compound, symmetry, system, functional, remark, result, measured
Rb2MgClBr3, Immm, -, DFT-HSE06, -, theoretical smallest direct gap 5.378 eV, -
orthorhombic HfTiW₁₄, Cmmm, "neutral W vacancy (site 6 of 6), 32-atom cell", DFT-r2SCAN, -, mean outward shift of the defect site's first shell of neighbours -0.023 Å; largest shift of a host atom 0.133 Å, -
monoclinic Ba₄AuPTeS, Pm, -, DFT-PBEsol, doubtful: the gap is so narrow that the bands may be inverted, electron effective mass 1.12 m_e, -
VTaO4, P2/c, -, optB88-vdW, -, largest spin moment on one atom 1.784 μB, -
Li2O, Fm-3m, "Ir substituting for Li, 1 in 32", DFT-HSE06, "doubtful: the run may have ended in a false, metastable or unconverged electronic or spin state", theoretical widest gap near the Fermi level 1.333 eV; theoretical gap between filled and empty levels 0.760 eV, undoped Li2O (Fm-3m): band gap = 8.0 eV
trigonal CsKCd₂Sb₂(112̄0) slab, P3̄m1, 4.8 Å film, HISS, -, electron affinity 1.98 eV, -
trigonal Ti₆Sn₂O(0001) slab, P3̄m1, 18.9 Å film, SOGGA, -, work function 4.31 eV, -
Sr2Cu3Al6, P-62m, "(10-10) surface, 6.7 Å film", HSEsol+SOC, doubtful, work function 3.23 eV, -